DFT results

[DFT (PBE)] rhombohedral Hg2SeTe (R-3m), at 0.5 GPa: calculated band gap = 0.00 eV
[DFT-LDA] rhombohedral AgScO2 (silver scandium oxide) (R-3m): calculated band gap = 1.31 eV; vs lab value: optical gap = 3.8 eV (powder, diffuse reflectance)
[DFT-LDA] FeBr2 (iron bromide), free-standing 2D crystal, biaxial strain ε∥ = +4%: calculated band gap = 0.00 eV
[PBEsol0] LiInO2 (P-6m2): calculated band gap = 2.61 eV; vs lab value: LiInO2 (I41/amd): optical gap = 4.0 eV (from a Tauc plot, at an unstated temperature, by diffuse reflectance, on a powder)
[TASK] Mg2AsCl (R3m): calculated band gap = 1.98 eV
[DFT (PBEsol)] monoclinic Li2TaNbO6 (lithium tantalum niobium oxide) (C2), +0.5% [001] uniaxial strain: calculated band gap = 3.79 eV
[DFT (PBE)] Zn2SSe (P3m1): calculated band gap = 1.40 eV
[AM05] orthorhombic FeIr2Sn3 intermetallic (Cmmm), keeping the FeCo2Sn3 lattice: calculated band gap = 0.00 eV
[GW (G0W0@PBE)] orthorhombic BAl2N3 (Immm): calculated band gap = 3.31 eV
[DFT (PBE)] tetragonal SrFeO2 (strontium iron oxide) (P4/mmm), ferromagnetic configuration: calculated band gap = 0.00 eV
[DFT (PBE)] trigonal Pb2Si4C3Ge3 (P3m1), at 0.5 GPa: calculated band gap = 0.00 eV
[DFT (PBE)] Zn4SSeTe2 (Pm): calculated band gap = 0.37 eV
[revPBE] CoPt3GeSi3 (Pm): calculated band gap = 0.00 eV
[DFT (PBEsol)] γ-AlH3, +2% strain along [100], no Poisson relaxation: calculated band gap = 2.95 eV; vs lab value: unstrained AlH3 (R-3c): optical gap = 3.72 eV (powder, UV-vis diffuse reflectance absorption edge)
[HSE06@PBE] post-perovskite CaPtO3, at 4 GPa: calculated band gap = 2.99 eV
[MS2] RuNi2Cd (Fm-3m): calculated band gap = 0.00 eV
[DFT (PBE)] tetragonal SnC3 (tin carbide) (P-4m2), +1.6% [001] uniaxial strain (remark: doubtful: the gap is so narrow that the bands may be crossed or inverted): calculated band gap = 0.04 eV
[DFT (PBEsol)] monoclinic MgIn2S2Se2 (C2): calculated band gap = 1.48 eV
[DFT (PBEsol)] monoclinic TiV2NbO8 (titanium vanadium niobium oxide) (Pm), (010) plane strained biaxially by +2%: calculated band gap = 0.00 eV
[rSCAN] trigonal InAlNSb (P3m1): calculated band gap = 0.00 eV
[DFT (PBE)] GeSi5N8 (I-4), +1.6% biaxial strain in the (001) plane, other dimensions held: calculated band gap = 3.30 eV
[HSE06 hybrid DFT] tetragonal Hf2ZrTiO8 (hafnium zirconium titanium oxide) (P-42m), (001) plane strained biaxially by +1.5%: calculated band gap = 5.12 eV
[HSE06@PBE] InGa2N3 (P63mc), -0.5% biaxial strain in the (0001) plane: calculated band gap = 1.49 eV
[HSE03] GeBiSbTe4 (R-3m), +2% uniaxial strain along [1-100], other dimensions held: calculated band gap = 0.59 eV; vs lab value: unstrained GeBiSbTe4 (trigonal, R-3m): band gap = 0.2 eV
[DFT (PBE)] SrCaRe2Bi4 (P4mm), on the lattice of SrCaMn2Bi4: calculated band gap = 0.00 eV
[DFT (PBE)] K6ZnTe4 (P63mc), +1% biaxial strain in the (0001) plane: calculated band gap = 1.55 eV
[DFT (PBE)] wurtzite HgSe (P6_3mc): calculated band gap = 0.00 eV; vs lab value: HgSe (F-43m): band gap = 0.0 eV (zero-gap material)
[DFT (PBEsol)] trigonal GeBi3SbS7 (P3m1): calculated band gap = 0.49 eV
[GW (G0W0@PBEsol)] orthorhombic GaB2N3 (Imm2), (001) plane strained biaxially by +1.6%: calculated band gap = 4.35 eV
[DFT (PBE)] tetragonal Al2AsN (P-4m2): calculated band gap = 0.00 eV
[DFT (PBEsol)] YGa3Al4N8 (Cm): calculated band gap = 2.29 eV
[DFT (PBEsol)] trigonal K3Sb2Cl9 (P321): calculated band gap = 2.31 eV